Calculated properties

Crystal; Symmetry; System; Functional; Remark; Result; measured
CdSrBiAsO6; R3; -; HSE; -; theoretical band gap 3.32 eV; -
Pb3Sn3SeS5; Cm; +0.75% (100) biaxial strain; r²SCAN; -; theoretical band gap 0.73 eV; -
tetragonal BaO2; I4/mmm; +1.5% uniaxial strain along [110], other dimensions held; HSE; -; "mean distance to the nearest neighbour 1.878 Å; shortest distance from O to its first shell of neighbours 1.469 Å; longest distance from O to its first shell of neighbours 1.469 Å"; -
Ba3Ca; Cmmm; -; GGA-PBEsol; -; energy of formation 0.02 eV/atom; -
CoGe; Pnma; -3% (010) biaxial strain; r²SCAN; -; "lattice constant a 5.193 Å; lattice constant b 3.343 Å; lattice constant c 5.911 Å; density 8.514 g/cm³; mean distance to the nearest neighbour 2.319 Å; shortest distance from Co to its first shell of neighbours 2.319 Å"; unstrained CoGe (Ni3Sn4 type, C2/m): density = 8.24 g/cm³ (pycnometric)
NiSe2; P-3m1; +1.2% (0001) biaxial strain; LDA; -; "density of states within about 0.2 eV of the Fermi level 0.485 states/eV per atom; mean Fermi velocity 5.021 10⁵ m/s"; -
chalcopyrite AgGaS2; I-42d; -; PET-OMAD-S (machine-learned potential); -; volume 21.0 Å³/atom; volume = 21.15 Å³/atom (diffraction)
Sc2CuAl3; P-6m2; -; GGA-PBEsol; -; "resistivity times mean free path, ρλ (in the basal plane) 14.71 10⁻¹⁶ Ω m²; resistivity times mean free path, ρλ (along c) 11.13 10⁻¹⁶ Ω m²; Poisson's ratio (Hill average) 0.216; longitudinal speed of sound in a polycrystal 6.865 km/s; transverse speed of sound in a polycrystal 4.133 km/s; elastic Debye temperature 527.4 K"; -
Be2Mg3Se5; R3m; -; TASK; -; theoretical smallest direct gap 4.708 eV; -
Ti3Ru4Cu; R-3m; -; r²SCAN; -; energy of formation -0.54 eV/atom; -
MnNiGa; I4mm; -; GGA-PBEsol; -; "elastic constant C12 71.82 GPa; elastic constant C13 150.3 GPa; elastic constant C33 198.9 GPa; elastic constant C44 121.1 GPa; largest spin moment on one atom 2.494 μB; Poisson's ratio (Hill average) 0.308"; -
LaNi2As2; P-3m1; with the lattice vectors of SrNi2As2; r²SCAN; -; "density of states within about 0.2 eV of the Fermi level 0.663 states/eV per atom; Drude plasma energy (mean over directions) 3.961 eV; Drude plasma energy (in the basal plane) 4.015 eV; Drude plasma energy (along c) 3.851 eV; resistivity times mean free path, ρλ (mean over directions) 14.40 10⁻¹⁶ Ω m²; resistivity times mean free path, ρλ (in the basal plane) 13.80 10⁻¹⁶ Ω m²"; -
PdAu4Sn; C2/m; -; r²SCAN; -; volume 17.8 Å³/atom; -
Ti2Ge; P63/mmc; with the lattice vectors of Ti2Sn; r²SCAN; -; lowest optical phonon at the zone centre (negative if imaginary) 113.8 cm⁻¹; -
SrMgS2; P4/mmm; -; RPA@r2SCAN; -; energy of formation -1.99 eV/atom; -
HfTa2C3; Immm; -; GGA-PBEsol; without LO-TO splitting; top optical phonon 653 cm-1; -
P8SeS3; Cm; -; r2SCAN+rVV10; -; "hole mass (harmonic mean over directions) 0.291 m_e; energy of mixing from P2Se and P2S in the P21/m structure 0.061 meV/atom"; -
Nb2W5; R-3m; -; r²SCAN; -; lowest optical phonon at the zone centre (negative if imaginary) 141.9 cm⁻¹; -
Al3GaGeSb2Te; Cm; -; HSE; -; "highest zone-centre vibration of the computed cell 361.0 cm⁻¹; energy of mixing from Ga4GeSb2Te and Al4GeSb2Te in the I-42m structure 0.954 meV/atom"; -
Hg3ZnSe2Te2; R3m; -; r²SCAN; -; lowest optical phonon at the zone centre (negative if imaginary) 15.82 cm⁻¹; -
2H-ScCuO2; P63/mmc; -1% uniaxial strain along [0001]; rigid-ion Morse (force field); -; "energy relative to the unstrained cell 1.911 meV/atom; uniaxial stress, positive in tension -4.832 GPa"; -
Hg4Se3S; Amm2; under an applied pressure of 3 GPa; GGA-PBEsol; -; volume 27.8 Å³/atom; -
Sc2ZrAlC; P4/mmm; -; r²SCAN; -; resistivity times mean free path, ρλ (along c) 16.33 10⁻¹⁶ Ω m²; -
ZrCuSiP; P4/nmm; -; r2SCAN+rVV10; -; energy of formation -0.81 eV/atom; -